Computed values

GeSi$_2$O$_6$ (space group C222, orthorhombic), +3% axial strain in the [001] direction by HSE06@PBE -> calculated E$_{gap}$ 6.60 eV
LiI (space group Fm$\bar{3}$m, cubic) by SCAN -> Voigt–Reuss–Hill shear modulus 14.34 GPa, E$_{Hill}$ 35.43 GPa, stiffness matrix element C11 38.81 GPa, stiffness matrix element C12 14.08 GPa, stiffness matrix element C44 15.82 GPa; vs lab value: shear modulus 10.89 GPa (NaCl structure, polycrystal, 298 K, Voigt-Reuss-Hill average of single-crystal constants, from single-crystal elastic constants), Young's modulus 27.45 GPa (NaCl structure, polycrystal, 298 K, Voigt-Reuss-Hill average of single-crystal constants, from single-crystal elastic constants), C11 28.5 GPa (NaCl type, 298 K, adiabatic), C12 14 GPa (300 K), C44 14.2 GPa (at room temperature)
MoCaSr$_2$O$_6$ (space group Fm$\bar{3}$m, cubic) by PBE -> lowest zone-center optical phonon frequency (negative if imaginary) -178.1 1/cm
MoSiC$_2$ (space group P$\bar{4}$m2, tetragonal) by SevenNet-l3i5 (machine-learned potential) (remark: doubtful: it relaxed to a cell whose proportions differ from the given one's by over 8%) -> ΔE$_f$ 0.33 eV per atom
Al$_2$Hf$_3$Ca$_3$C$_2$ (space group P$\bar{4}$m2, tetragonal) by PBE -> ΔE$_f$ -0.15 eV per atom
CoFeGeSi (space group P2$_1$, monoclinic), ε$_{biax}$ = +1.5% in the (001) plane, all other strains zero by PBE -> total magnetic moment per atom 0.27 μ_B/atom
Heusler Co2FeIn (space group Fm-3m) by SevenNet-0 (machine-learned potential) -> average volume per atom 13.3 Å³ per atom; vs lab value: volume 11.67 Å³/atom (diffraction)
VMoTe$_4$ (space group P$\bar{6}$m2, hexagonal) by r2SCAN -> total magnetic moment per atom 0.17 μ_B/atom
T2-V$_5$B$_2$Si by PBEsol -> ΔE$_f$ -0.74 eV per atom
ordered Mo$_{0.75}$W$_{0.25}$S$_{1.25}$Se$_{0.75}$ (space group P3m1, trigonal), under biaxial strain of -1.6% in the (0001) plane by r²SCAN+rVV10 -> calculated E$_{gap}$ 0.72 eV
ordered SnHf$_{0.5}$Ti$_{0.5}$O$_3$ (space group Pmm2, orthorhombic) by PBE (remark: doubtful) -> directionally averaged hole effective mass (harmonic mean) 0.515 m_e
SnS2 (space group I-42d) by PBE+D3(BJ) -> average volume per atom 26.3 Å³ per atom
BiSbTe$_2$ (space group P3m1, trigonal), ε$_{biax}$ = +2.4% in the (0001) plane, all other strains zero by PBE+D3(BJ) -> E$_{strained}$ − E$_{unstrained}$ 11.20 meV per atom, average in-plane stress (tensile positive) 2.195 GPa
ordered InP$_{0.4}$As$_{0.6}$ (space group R3m, rhombohedral), under biaxial strain of +1.5% in the (11$\bar{2}$0) plane by PBEsol -> lattice parameter a 4.285 Å, lattice parameter c 52.77 Å, ρ 5.176 g/cm³, mean distance to the closest neighbouring atom 2.598 Å, minimum first-shell distance around P 2.573 Å, distance from phosphorus to the furthest atom in its first coordination sphere 2.606 Å
CoNi4Si10 (space group I4/mmm), -3% uniaxial strain along [100], other dimensions held by PBEsol -> mean distance to the closest neighbouring atom 2.283 Å, minimum first-shell distance around Si 2.270 Å, distance from silicon to the furthest atom in its first coordination sphere 2.730 Å
Sb (space group Pm-3m) by PET-OMat-S (machine-learned potential) -> average volume per atom 29.7 Å³ per atom; vs lab value: volume 31.55 Å³/atom (diffraction)